Calculated properties

Task: estimate the DFT-PBEsol result for BaPt3Cu2 [P6/mmm].
Answer: atomic volume 17.6 Å³/atom

Q: What does rVV10 give for orthorhombic Se [#67] (4.5 GPa)?
A: The atomic volume is 23.2 Å³/atom.
In the lab, Se (P21/c) at ambient pressure shows a volume of 29.81 Å³/atom (299 K, diffraction).

Q: What does r2SCAN+D3(BJ) give for trigonal Pt₃ZrS₄Se₄ [#156] (1 GPa)?
A: The atomic volume is 20.3 Å³/atom.

Q: What does DFT-r2SCAN give for monoclinic ordered Sb₂S₀.₅Se₂.₅ [#12]?
A: The atomic volume is 29.1 Å³/atom.